{"compound": "Y3InN4", "space_group": "R-3m", "method": "LDA", "formation energy per atom [eV per atom]": -1.59}
{"compound": "B2 NiAl", "space_group": "Pm-3m", "method": "PBE", "electronic density of states near the Fermi level (within about 0.2 eV) [states/eV per atom]": 0.427, "average electron speed at the Fermi level [10⁵ m/s]": 7.210, "Voigt–Reuss–Hill shear modulus [GPa]": 71.04, "VRH-averaged elastic modulus E [GPa]": 185.8, "single-crystal elastic constant C11 [GPa]": 204.9, "single-crystal elastic constant C12 [GPa]": 138.8, "lab value": "shear modulus 71.5 GPa (polycrystal, 295 K), Young's modulus 190 GPa, C11 211.5 GPa (B2), C12 137 GPa"}
{"compound": "HfTiV2N4", "space_group": "P2/m", "method": "PBE", "remark": "doubtful: it includes the strain energy of another functional's geometry", "formation energy per atom [eV per atom]": -1.41}
{"compound": "VTaNbC3", "space_group": "P3m1", "method": "LDA", "formation energy per atom [eV per atom]": -0.57}
{"compound": "WMoGeSi3", "space_group": "Cm", "system": "+3% uniaxial strain along [100]", "method": "PBEsol", "largest Ge–ligand distance in the first coordination shell [angstrom]": 2.710, "mean transverse normal strain [%]": -0.493}
{"compound": "klockmannite CuSe", "space_group": "P6_3/mmc", "system": "at 9 GPa", "method": "SCAN", "electronic density of states near the Fermi level (within about 0.4 eV) [states/eV per atom]": 0.282}
{"compound": "BaAg2Se2", "space_group": "I4/mmm", "method": "WC", "calculated min. direct gap [eV]": 0.547}
{"compound": "Cs2K3AgO2Te", "space_group": "P-4m2", "method": "PBEsol", "electron band mass [m_0]": 0.47}
{"compound": "δ-NbN", "system": "on the lattice of ZrN", "method": "PBEsol", "bulk modulus B [GPa]": 191, "lab value": "unstrained NbN (Fm-3m): bulk modulus 348 GPa"}
{"compound": "Na2Pt", "space_group": "P6_3/mmc", "system": "+1% biaxial strain in the (10-10) plane", "method": "MACE-MPA-0 (machine-learned potential)", "strain energy Es [meV atom⁻¹]": 0.330, "mean in-plane stress σ∥ (positive = tensile) [GPa]": 0.254}
{"compound": "Zn3NCl3", "space_group": "Pm-3m", "method": "PBEsol", "D_calc [g/cm3]": 4.791, "mean nearest-neighbour distance [angstrom]": 2.393, "cell parameter a [angstrom]": 4.787, "Zn-site bond length averaged over the 6 nearest neighbours [angstrom]": 2.393}
{"compound": "VO", "space_group": "Pm-3m", "system": "on the lattice of NbO", "method": "r²SCAN", "total magnetic moment per atom [Bohr magnetons per atom]": 0.16}
{"compound": "ordered Sn0.5Ge0.5Se2", "space_group": "P-3m1", "system": "-2.4% uniaxial strain along [0001]", "method": "LDA", "average volume per atom [A^3/atom]": 22.6}
{"compound": "ScYAl2O6", "space_group": "R32", "system": "at 4.5 GPa", "method": "PBEsol", "cell parameter a [angstrom]": 5.161, "unit cell dimension c [angstrom]": 12.42, "D_calc [g/cm3]": 4.936, "mean nearest-neighbour distance [angstrom]": 1.918}
{"compound": "BaSrHfZrO6", "space_group": "F-43m", "system": "+1% biaxial strain in the (001) plane", "method": "PBE", "calculated electronic band gap [eV]": 3.34}
{"compound": "rock-salt PbSe", "space_group": "Fm-3m", "method": "rVV10", "average volume per atom [A^3/atom]": 30.3, "lab value": "volume 28.45 Å³/atom (120 K, diffraction)"}